First-principles data

Crystal; Space group; System; Functional; Cell volume per atom [Å3/atom]; lab value
InZnGeAs₃; Cm; -; r2SCAN; 24.5; -
radium manganese phosphide RaMn₂P₂; I4/mmm; -; r2SCAN; 22.2; -
intermetallic HfMo; Pm3̄m; -; r²SCAN+rVV10; 17.9; -
bismuth molybdenum oxide Bi₆MoO₁₂; R3̄; NSP calculation; r2SCAN; 15.4; -
intermetallic Co₄Ir₃; R3̄m; -; r2SCAN; 12.6; -
A15 Nb3Si; Pm-3n; -; PBEsol; 16.2; Nb3Si (Pm-3m): volume = 18.79 Å³/atom (diffraction)
silver zinc gallium telluride AgZnGaTe₃; I4̄2d; -; r²SCAN+rVV10; 29.5; -
intermetallic FeCo₆Ga₅; P3̄m1; -; r2SCAN; 11.6; -